Calculated properties

Ga$_5$AlSe$_6$, isolated sheet; PET-MAD-S 1.6 (machine-learned potential) (remark: doubtful: the cell and its end members may not have kept one structure); enthalpy of mixing from the two-dimensional end members GaSe and AlSe of the same structure type -4.569 meV per atom
rhombohedral ordered Ga$_{0.4}$Al$_{0.6}$Sb (space group R3m, #160), (11$\bar{2}$0) slab, 4.4 Å thick; PBE; E$_{surf}$ 0.4 J/m2
rhombohedral ordered HgS$_{0.5}$Te$_{0.5}$ (space group R3m, #160), substitutional antimony impurity at the tellurium site, sublattice concentration 1/7; r2SCAN; ΔE$_{sub}$ 0.9 eV
rhombohedral GaAlO$_3$ (space group R32, #155); HSE06@PBE; theoretical VBM–CBM gap 5.8 eV; vs experiment: GaAlO3 (alloy, R-3c): band gap = 6.45 eV (film, XPS energy-loss onset)
orthorhombic SnInCuO$_4$ (space group Imma, #74); r2SCAN; net magnetization 0.0 μ_B/atom
tetragonal CaBGeP (space group P4/nmm, #129), (100) slab, 4.0 Å thick; LDA (remark: doubtful: it includes the strain energy of another functional's geometry); E$_{surf}$ 0.8 J/m2
trigonal ordered Si$_{0.5}$Ge$_{0.5}$ (space group P3m1, #156), (11$\bar{2}$0) slab, 4.0 Å slab, dangling bonds saturated with H; PBE; electron affinity (EA) 3.0 eV
VCrO2Cl2 (space group Pmm2), sheet, 3 layers; LDA+U (remark: doubtful); ionisation energy 6.3 eV
beta-indium monoselenide (space group P6$_3$/mmc, #194); PBE+D3(BJ); average electron effective mass 0.07 m₀; vs experiment: InSe (phase not stated): electron mass = 0.143 m_e
orthorhombic GeSi$_5$ (space group Imm2, #44), (100) slab, 7.7 Å slab, dangling bonds saturated with H; PBEsol; excess energy per unit surface area vs. the bulk and free H$_2$ molecules 0.209 J/m2
orthorhombic LiAgS (space group Cmcm, #63), (100) slab, 6.8 Å thick; PBE+D3(BJ); ionisation energy 4.9 eV
trigonal Al$_2$BAs$_3$ (space group P3m1, #156), neutral aluminum vacancy (site 1 of 2), 24-site supercell, all Δμ = 0 relative to the elemental phases; MACE-MPA-0 (machine-learned potential); formation enthalpy 2.2 eV
hexagonal ordered Ge$_{0.5}$Si$_{0.5}$C (space group P$\bar{6}$m2, #187), substitutional bismuth impurity at the germanium site, sublattice concentration 1/9; PBEsol+D3(BJ) (remark: doubtful: it includes the strain energy of another functional's geometry); ΔE$_{sub}$ 3.5 eV
zincblende aluminum phosphide (space group F$\bar{4}$3m, #216), (110) slab, 7.7 Å thick; PBE; ionisation energy 5.8 eV
monoclinic Zn$_3$S$_2$Se (space group Cm, #8); r2SCAN; theoretical largest eigenvalue gap in the neighborhood of the Fermi level 2.288 eV; theoretical E$_{LUMO}$ − E$_{HOMO}$ 2.288 eV
tetragonal PdSe (palladium(II) selenide) (space group P4$_2$/m, #84), substitutional copper impurity at the palladium site (site 3 of 3), sublattice concentration 1/16; PBE; density of states N(E) averaged over approximately E$_F$ ± 0.4 eV 0.278 states/eV per atom
orthorhombic ordered Mg$_{0.25}$Zn$_{0.75}$F$_2$ (space group Immm, #71); PBEsol; average electron effective mass 0.46 m₀
trigonal Ge$_3$C (space group P3m1, #156), neutral carbon vacancy, 36 atoms/cell; PBE+D3; density of states N(E) averaged over approximately E$_F$ ± 0.4 eV 0.208 states/eV per atom
rhombohedral V$_2$Te$_3$ (space group R$\bar{3}$, #148); revPBE; net magnetization 0.8 μ_B/atom
ordered Sn$_{0.5}$Si$_{0.5}$O$_2$, (100) thin film, ≈9-Å-thick layer, indices in the ordered crystal's lattice basis; r²SCAN+rVV10; electron affinity (EA) 5.4 eV
Zr2V3Fe (space group R-3m), Ti substituting for Zr, 1 in 8; PET-OMat-S (machine-learned potential); ΔE$_{sub}$ 0.0 eV
monoclinic MgSiO$_3$ (magnesium metasilicate) (space group C2/m, #12); LAK (remark: doubtful: it includes the strain energy of another functional's geometry); formation energy -3.1 eV/atom; vs experiment: MgSiO3 (α1): formation enthalpy = -1548.9 kJ/mol (298 K)
orthorhombic MoWGeSi$_3$ (space group Amm2, #38), (010) slab, 6.8 Å thick; r2SCAN; density of states N(E) averaged over approximately E$_F$ ± 0.2 eV 0.688 states/eV per atom
fluorite-type ScH2 (space group Fm-3m), O substituting for H, 12.5% O; r2SCAN; density of states N(E) averaged over approximately E$_F$ ± 0.4 eV 0.310 states/eV per atom